First-principles data

Calculations on a substitutional Ga impurity at the Ag site (Ga_Ag) in alpha-silver aluminium oxide (1 in every 7 substituted) with optB88-vdW+U+SOC yield a calculated width of the largest electronic gap close to EF of 1.183 eV and a calculated energy separation between the highest filled and lowest empty states of 1.183 eV. Experiment gives undoped AgAlO2 (R-3m) an optical gap of 3.6 eV (powder, diffuse reflectance).